Simulation summary

[DFT (r2SCAN)] Pd2CuAl (space group Cmmm): near-Fermi-level density of states (DOS, window half-width ≈ 0.2 eV) = 0.270 states/eV per atom, ⟨vF⟩ = 8.046 10⁵ m/s, direction-averaged Drude plasma frequency = 6.060 eV, direction-averaged resistivity scaling figure of merit (ρ0λ) = 11.72 10⁻¹⁶ Ω m²
[DFT (PBEsol)] CoNiGeSi (space group Pmc21): frequency of the lowest Γ-point optical mode (negative values denote imaginary frequencies) = 128.8 cm⁻¹
[hybrid DFT (HSE06)] Zr2Pd2LiAg (space group Amm2): calculated energy gap = 0.00 eV
[PET-OMAD-S (machine-learned potential)] Pb5Ge2Si3 (space group R3m): enthalpy of formation = 0.31 eV/atom
[PET-OMat-S+D3(BJ) (machine-learned potential)] NaBO2 (space group Cmc21) (remark: doubtful: it relaxed to a cell whose proportions differ from the given one's by over 8%; without LO-TO splitting): highest Γ-point phonon frequency = 1436 cm⁻¹
[DFT (r2SCAN)] MgGa3 (space group Pm-3m) (remark: doubtful): ⟨vF⟩ = 12.70 10⁵ m/s
[PET-OMAD-S (machine-learned potential)] pyrite-type PtAs2: longitudinal sound speed in the polycrystalline material = 4.797 km s⁻¹, polycrystalline transverse sound velocity = 2.687 km s⁻¹, θD^el = 340.3 K [measured: Debye temperature 325 K (approximate)]
[DFT (PBEsol)] RbScC2S2O4 (space group P-1) (remark: doubtful: the cell and its end members may not have kept one structure): mixing enthalpy with respect to R-3 RbScC2O6 and R-3 RbScC2S6 = 28.30 meV/atom
[r2SCAN+D3(BJ)] Ta2TiSi3C6 (space group P3m1): enthalpy of formation = -0.13 eV/atom
[hybrid DFT (HSE06)] GaPO4 (space group I-4), +1.5% uniaxial strain along [110]: calculated energy gap = 6.85 eV [measured: unstrained GaPO4 (P3121): band gap 7.1 eV]
[SevenNet-0 (machine-learned potential)] IrPd3 (space group Pm-3m): atomic volume = 15.2 A^3/atom
[HSE12s] NbPtSi2 (space group P4/nmm): calculated energy gap = 0.00 eV